Calculated properties

formula; space group; case; experimental value; method; remark; calculated band gap [eV]
La2O2(CN2); Fmmm; -; -; DFT-HSE06; -; 3.40
β-lutetium borate; -; -; -; DFT-HSE06; -; 6.91
TlRbCsCl3; I4/mmm; -; -; DFT-HSE06; -; 4.70
RbNaPdH2; I4mm; -; -; DFT-r2SCAN; -; 0.44
niobium pentaiodide; I4; -; NbI5 (phase not stated): band gap = 1.0 eV; r2SCAN+rVV10; -; 1.09
SnTl4Se2S2; P-1; -; -; DFT-HSE06; -; 1.75
FeCoCa2O6; P2_1/c; -; -; DFT-PBE; -; 0.00
ThPt2O6; P2_1/m; -; -; r2SCAN+rVV10; -; 1.65
Pb2Cs2S3; R32; -; -; DFT-HSE06; -; 1.66
CaLiAs; Pnma; -; -; r2SCAN+rVV10; -; 1.49
silver difluoride; I4/mcm; -; AgF2 (alpha-AgF2, Pbca): band gap = 2.2 eV (ceramic, spectroscopic ellipsometry); DD-r2SCANH with spin-orbit coupling; -; 0.59
GaCsO2; Fd-3m; -; -; DD-r2SCANH with spin-orbit coupling; -; 6.53
sodium diselenide; P-62m; -; -; DFT-r2SCAN; -; 0.29
SnZrO3; C2/m; -; -; DFT-PBE; -; 2.61
HgCuTeI; Pmma; -; -; DFT-HSE06; -; 1.93
bismuth sodium titanate; R-3; -; NaBiTi2O6 (alloy, R3c): band gap = 3.26 eV (diffuse reflectance); DFT-HSE06; -; 4.18
hexagonal LaCl3; P63/m; -; optical gap = 6.53 eV (10 K, luminescence excitation spectrum); r2SCAN0; -; 6.83
GaInLi2Te4; I-4; start: r²SCAN; -; GW (G0W0@r2SCAN); -; 2.84
ZnSc2S4; Fd-3m; -; band gap = 2.07 eV (powder, diffuse reflectance); B3LYP; -; 2.01
Lu2SrGeO6; P2_1; -; -; DFT-HSE06; -; 6.14
Fe2Ta3Si3; Cmcm; spin-unpolarized; -; DFT-r2SCAN; -; 0.00
silver aluminium telluride; I-42d; -; band gap = 2.27 eV; DFT-HSE06; -; 2.12
dichlorophosphazene; P4_1; -; -; DFT-HSE06; -; 5.93
lithium bismuthide; I4/m; -; Li3Bi (Fm-3m): band gap = 0.7 eV (thermal gap); DFT-PBE; -; 0.40
SnGeSe2; P2_1/m; -; -; DFT-r2SCAN; -; 0.97
HgAg2GeTe4; I-4; -; -; DFT-HSE06; -; 0.55
V3RuO8; C2/m; -; -; r2SCAN+U; -; 0.18
Ac2SrS4; Cmcm; -; -; DFT-HSE06; -; 2.75
CuSmBaS3; Cmcm; -; -; DFT-HSE06; 4f levels left out; 2.00
KIn3S4; I422; -; -; DFT-HSE06; -; 2.38
ZnLu2SrO5; P3m1; -; -; HSEsol; -; 4.05
TlSbSe2; P21/m; -; TlSbSe2 (monoclinic, P21): band gap = 0.82 eV (single crystal); DFT-HSE06; -; 0.98